Task: estimate the r²SCAN+rVV10 result for FeGa2Te4 in P-42m, No. 111.
Answer: highest spin magnetic moment among all atomic sites 3.313 μB

Q: What does PBE+U give for Li2Tl3VF9 in Pmc21?
A: The V/N is 16.8 Å³ per atom.

Task: estimate the DFT-PBE result for Ni in Fm-3m.
Answer: elastic stiffness c44 133.1 GPa and highest spin magnetic moment among all atomic sites 0.714 μB
When Ni (Fm-3m) is measured, the C44 is 122 GPa (fcc, single crystal) and the ordered moment is 0.6 μB (for Ni, reduced to saturation at 0 K).

Q: What does PET-MAD-S 1.6 (machine-learned potential) give for BeZnSe2 in P3m1, No. 156?
A: The formation energy from the elements is -0.86 eV/atom.

Task: estimate the PBE+U result for Rb2KNi2F7 in I4/mmm, No. 139.
Answer: a 4.109 Å and c-axis length 22.01 Å

Task: estimate the DFT-PBEsol result for Cs2SnF6 in Fm-3m, No. 225.
Answer: V/N 21.2 Å³ per atom

Task: estimate the MACE-MPA-0 (machine-learned potential) result for MnFe3 in C2/m, No. 12 (ε_[100] = +1.5%, uniaxial).
Answer: strain energy per atom 1.770 meV/atom and uniaxial stress (tension positive) 3.353 GPa

Task: estimate the PBE+U result for KGd2Cu3S5 in Cmcm, No. 63.
Answer: total magnetic moment per atom 1.27 Bohr magnetons per atom